First-principles data

* ordered LaHg₀.₇₅Zn₀.₂₅ (P4/mmm), 8 GPa: HSE06 lowest q = 0 optical phonon frequency ν_opt (minus sign if imaginary) 43.51 1/cm
* zinc-blende AlP (F-43m), +2.4% strain applied along the [111] axis: PBEsol volume 20.8 A^3/atom
* SnGe₃S₂Se₂ (R3m), (0001) plane strained biaxially by -1%: PBEsol out-of-plane strain normal to (0001) 1.165 %
* NbW₂CN₂ (Cm): HSE06 DOS near E_F (about ±0.2 eV) 0.262 states/eV per atom
* Ag₅Mg (R32): PET-MAD-S 1.6 (machine-learned potential) volume 17.5 A^3/atom
* Ba2ZnF6 (P-3m1), -0.75% uniaxial strain along [0001]: HSE06 theoretical E_g 8.33 eV
* Sc2Zr2Ag (I4/mmm): HSE06 E_f -0.07 eV/atom
* Al₂CS (P-4m2): B3LYP theoretical E_g 1.86 eV
* Ca₂Al₂In (Immm): r2SCAN DOS near E_F (about ±0.2 eV) 0.560 states/eV per atom, unscreened plasma energy averaged over polarisation directions 4.872 eV, ρ × λ (directional average) 15.22 10⁻¹⁶ Ω m²
* Mg₂Ta₂O₇ (C2/m): HSE06 theoretical E_g 5.52 eV
* Cs₂Sb₂STe₂Se (P1): PET-OMAD-S (machine-learned potential) volume 40.7 A^3/atom
* SrIr₃Ga₂ (P6/mmm): rev-vdW-DF2 second-order elastic constant C44 77.64 GPa, Poisson's ratio (Voigt–Reuss–Hill average) 0.295, longitudinal sound velocity v_l (polycrystalline) 4.565 km/s, transverse elastic wave velocity in the polycrystal 2.462 km/s, θ_D from elastic constants 312.7 K
* Ga₃AlPSb₃ (Cm): MACE-MPA-0 (machine-learned potential) E_f -0.21 eV/atom
* rock-salt RbH (Fm-3m): r2SCAN volume 27.1 A^3/atom; vs experiment: volume = 27.35 Å³/atom (298 K, diffraction)
* RhCu2In (I-4m2), on the lattice of RhZn2In: HISS DOS near E_F (about ±0.2 eV) 0.296 states/eV per atom, ⟨v_F⟩ 9.049 10⁵ m/s
* Cs₂KRbCa₄Sb₄ (I4mm), uniaxial [100] strain of -1.5%, laterally clamped: r2SCAN lowest q = 0 optical phonon frequency ν_opt (minus sign if imaginary) 37.60 1/cm, orientationally averaged electronic relative permittivity ε_r,∞ 5.506, long-wavelength refractive index n_∞ averaged over polarisation directions 2.346
* Tl₂HgSiSe₄ (I-42m), under +3.6% shear between [110] and [001]: SevenNet-0 (machine-learned potential) lowest q = 0 optical phonon frequency ν_opt (minus sign if imaginary) 10.54 1/cm
* WTaTiC3 (P-6): PET-OMat-S (machine-learned potential) second-order elastic constant C44 97.85 GPa, Poisson's ratio (Voigt–Reuss–Hill average) 0.285, longitudinal sound velocity v_l (polycrystalline) 6.379 km/s, transverse elastic wave velocity in the polycrystal 3.497 km/s, θ_D from elastic constants 523.0 K
* greenockite (CdS), -1.5% strain applied along the [1-100] axis: OFR2 volume 24.9 A^3/atom; vs experiment: unstrained CdS (P63mc): volume = 25.12 Å³/atom (diffraction)
* NS₂O (P-1), 6 GPa: HSE06+D3(BJ) lowest q = 0 optical phonon frequency ν_opt (minus sign if imaginary) 47.09 1/cm
* ordered Ga₀.₄Al₀.₆As (Cm), -0.8% strain applied along the [100] axis: HSE03 volume 22.9 A^3/atom
* Y₆Ru₄AgAu (I4/mmm): HSE06 bulk modulus 100 GPa
* AgAsN₂ (I-42d): RS-DDH theoretical E_g 1.78 eV
* A15 Nb₃Ge, uniaxial [110] strain of +1.5%, laterally clamped: PBEsol DOS near E_F (about ±0.2 eV) 1.379 states/eV per atom, energy difference ΔE with respect to the unstrained lattice 2.475 meV atom⁻¹, stress along the uniaxial loading direction (positive for tension) 3.678 GPa